Computed values

With PBE, we obtain for hexagonal-diamond germanium (-2.25% [11-20] uniaxial strain) a ΔE vs. the undeformed cell of 4.757 meV atom⁻¹ and a uniaxial normal stress (compression negative) of -2.850 GPa.
With WC, we obtain for Pd3Au3Sn2 (R-3m) a D(E) averaged from about 0.2 eV below to about 0.2 eV above E_F of 0.417 states/eV per atom.
In experiments on unstrained HgS (cinnabar, P3121), the highest zone-centre phonon is 347.6 cm⁻¹ (powder, Raman spectroscopy). With Stillinger-Weber (force field), we obtain for wurtzite mercury(II) sulfide (-2.4% [11-20] uniaxial strain) (remark: without LO-TO splitting) an ω_max(Γ) of 353 cm-1.
Calculations on silicon(IV) oxide (P6422) (+1.5% [1-100] uniaxial strain) with PBEsol yield an average Poisson strain of -0.492 %.
With PBE, we obtain for Ta2MoIn (Fm-3m) a wavenumber of the lowest-lying optical phonon at the Brillouin zone centre (negative if imaginary) of 69.02 cm-1.
With PBE, we obtain for MgZnO2 (P3m1) (-2.4% uniaxial strain along [11-20]) a lattice constant a of 3.303 Å, a length of lattice vector c of 5.245 Å, a mass density of 4.147 g/cm^3, an average nearest-neighbor distance of 1.989 Å, a minimum first-shell distance around O of 1.976 Å and a longest O bond length in the first coordination shell of 2.006 Å.
With RPBE, we obtain for a two-dimensional crystal of Ga2SeTe2 (fixed Sb2SeTe2 cell) a work function of 5.3 eV.
Calculations on Hf2Zr3O10 (C2/m) with PBEsol yield an average volume per atom of 11 Å³ per atom.
Calculations on NbAl (P-6m2) with PET-OMat-S (machine-learned potential) yield an average volume per atom of 17 Å³ per atom.
With MACE-MPA-0+D3(BJ) (machine-learned potential), we obtain for Sc2InAlO6 (R3) a C44 of 88.99 GPa, a polycrystalline Poisson's ratio ν (Hill average) of 0.294, an isotropic aggregate V_P of 7.787 km/s, an isotropic aggregate V_S of 4.207 km/s and a Debye temperature (elastic) of 625.8 K.
With PBE, we obtain for Mn2CuAuIn8 (P422) (+2% [110] uniaxial strain) a lattice constant a of 6.830 Å, a length of lattice vector c of 5.548 Å, a mass density of 8.272 g/cm^3, an average nearest-neighbor distance of 2.826 Å, a minimum first-shell distance around Mn of 2.774 Å and a longest Mn bond length in the first coordination shell of 2.960 Å.
Calculations on TiTaSi2 (P-6m2) with PBE yield a ΔE_f of -0.4 eV/atom.
Calculations on yttrium orthoscandate (Pm-3m) with CHGNet 0.3.0 (machine-learned potential) yield an average volume per atom of 13 Å³ per atom.
In the lab, InN (P63mc) shows a nanoindentation hardness of 8.8 GPa (295 K, nanoindentation on the basal faces) and a Debye temperature of 660 K (calorimetric, fit over narrow temperature range, heat capacity Debye fit). In the lab, InN (P63mc) shows a C44 of 55 GPa (film, grazing-incidence inelastic x-ray scattering). Calculations on wurtzite InN (P63mc) with PET-OMAD-S (machine-learned potential) yield a C44 of 42.77 GPa, a polycrystalline Poisson's ratio ν (Hill average) of 0.333, a hardness (Vickers, empirical estimate) of 7.323 GPa, an isotropic aggregate V_P of 5.305 km/s, an isotropic aggregate V_S of 2.654 km/s and a Debye temperature (elastic) of 355.2 K.
With MACE-MPA-0 (machine-learned potential), we obtain for SiGe3 (P-6m2) (-1% uniaxial strain along [1-100]) a ΔE vs. the undeformed cell of 0.843 meV atom⁻¹ and a uniaxial normal stress (compression negative) of -1.189 GPa.
With MACE-MPA-0 (machine-learned potential), we obtain for TaNbSe5 (Pm) (remark: without LO-TO splitting) an ω_max(Γ) of 208 cm-1.